fcc H<sub>2</sub>Sc | the RPA on formation and cohesion (on PBE's orbitals) | formation energy in the random phase approximation: -0.68 eV atom⁻¹ | RPA atomization energy per atom: 3.46 eV atom⁻¹ [expt.: formation enthalpy = -201 kJ/mol, or -0.693 eV per atom]
In<sub>2</sub>Ni<sub>3</sub> (P6<sub>3</sub>/mmc, no. 194) | the RPA on formation and cohesion (on PBEsol's orbitals) (remark: from fcc In) | formation energy in the random phase approximation: -0.16 eV atom⁻¹
In<sub>2</sub>S<sub>3</sub> (R-3c, no. 167) | the RPA on formation and cohesion (on PBEsol's orbitals) (remark: from fcc In) | formation energy in the random phase approximation: -0.68 eV atom⁻¹ [expt.: In2S3 (I41/amd): formation enthalpy = -355.8 kJ/mol (298 K)]
Al<sub>2</sub>NiY (Cmcm, no. 63) | the RPA on formation and cohesion (on PBEsol's orbitals) | formation energy in the random phase approximation: -0.67 eV atom⁻¹
1T-CCl<sub>2</sub>Sc<sub>2</sub> | the RPA on formation and cohesion (on PBEsol's orbitals) | formation energy in the random phase approximation: -1.77 eV atom⁻¹ | RPA atomization energy per atom: 5.03 eV atom⁻¹
half-Heusler CdLiSb | the RPA on formation and cohesion (on PBEsol's orbitals) | formation energy in the random phase approximation: -0.45 eV atom⁻¹ | RPA atomization energy per atom: 2.15 eV atom⁻¹
CsClO3 (R3m) | the RPA on formation and cohesion (on PBEsol's orbitals) | formation energy in the random phase approximation: -0.75 eV atom⁻¹ | RPA atomization energy per atom: 2.53 eV atom⁻¹ [expt.: formation enthalpy = -407 kJ/mol (hexagonal)]
AlO<sub>3</sub>Y perovskite | the RPA on formation and cohesion (on PBEsol's orbitals) | formation energy in the random phase approximation: -3.65 eV atom⁻¹ | RPA atomization energy per atom: 6.53 eV atom⁻¹ [expt.: formation enthalpy = -1813.4 kJ/mol, or -3.7589 eV/atom (perovskite, 298 K)]
AsB<sub>2</sub>TcZr<sub>4</sub> (I4/mcm, no. 140) | the RPA on formation and cohesion (on PBEsol's orbitals) (remark: from hcp Zr and grey As) | formation energy in the random phase approximation: -0.89 eV atom⁻¹
CrB-type AlZr | the RPA on formation and cohesion (on PBEsol's orbitals) (remark: from hcp Zr) | formation energy in the random phase approximation: -0.50 eV atom⁻¹ [expt.: formation enthalpy = -85 kJ/mol]
orthorhombic N<sub>2</sub>SiZn | the RPA on formation and cohesion (on PBEsol's orbitals) | formation energy in the random phase approximation: -0.88 eV atom⁻¹ | RPA atomization energy per atom: 4.64 eV atom⁻¹
P<sub>3</sub>Y<sub>4</sub> (R-3m, no. 166) | the RPA on formation and cohesion (on PBEsol's orbitals) | formation energy in the random phase approximation: -1.54 eV atom⁻¹ | RPA atomization energy per atom: 5.28 eV atom⁻¹
monoclinic O<sub>3</sub>Y<sub>2</sub> (C2/m, no. 12) | the RPA on formation and cohesion (on PBEsol's orbitals) | formation energy in the random phase approximation: -3.84 eV atom⁻¹ | RPA atomization energy per atom: 6.90 eV atom⁻¹ [expt.: O3Y2 (Ia-3): cohesive energy = 7.21 eV per atom (with the zero-point motion left in, extrapolated to 0 K, from enthalpies of formation and atomisation); O3Y2 (cubic, Ia-3): formation enthalpy = -1905 kJ/mol (thermochemical tables)]
S<sub>3</sub>Sc<sub>2</sub> (Immm, no. 71) | the RPA on formation and cohesion (on PBEsol's orbitals) | formation energy in the random phase approximation: -2.13 eV atom⁻¹ | RPA atomization energy per atom: 5.19 eV atom⁻¹ [expt.: S3Sc2 (Fddd): formation enthalpy = -1171.5 kJ/mol, or -2.4284 eV/atom (298 K), cohesive energy = 5.71 eV per atom (heats of formation)]
LaAu2Si2 (I4/mmm) | the RPA on formation and cohesion (on PBEsol's orbitals) | formation energy in the random phase approximation: -0.64 eV atom⁻¹
GePtY (Pnma, no. 62) | the RPA on formation and cohesion (on PBEsol's orbitals) | formation energy in the random phase approximation: -1.21 eV atom⁻¹